First-principles data

We ran DFT-PBEsol on Rh2O3 (R-3c) and found that its average volume per atom is 10.5 Å³ per atom. We ran HSE06@PBE on BaHf2O6Sr (Cmmm) (+1.5% uniaxial strain along [100], other dimensions held) and found that its calculated band gap is 5.33 eV. Measurements on CuGaI4 (I-4) find a volume of 35.91 Å³/atom (diffraction). When CuGaI4 (P2/m) is calculated with PBE+D3(BJ), the average volume per atom is 30.3 Å³ per atom. When MoSi4Ti (F222) (-1% uniaxial strain along [100]) is calculated with MACE-MPA-0 (machine-learned potential), the strain-induced change in total energy is 1.378 meV/atom and the tension-positive uniaxial stress is -3.241 GPa. We ran DFT-PBEsol on LiSi2 (P-3m1) and found that its formation energy is 0.04 eV/atom. We ran DFT (r2SCAN) on a two-dimensional structure of Mo2STe3 (+1.2% biaxial strain in its plane) (remark: without LO-TO splitting) and found that its highest optical phonon frequency at Γ is 370 cm-1. When Mg3O4Zn (R-3m) (+0.5% uniaxial strain along [11-20]) is calculated with MACE-MPA-0 (machine-learned potential), the strain-induced change in total energy is 0.188 meV/atom and the tension-positive uniaxial stress is 1.226 GPa. We ran DFT-PBE on BaMn2O6Sr (P-6m2) (spins alternating (0001) planes) and found that its calculated band gap is 1.91 eV.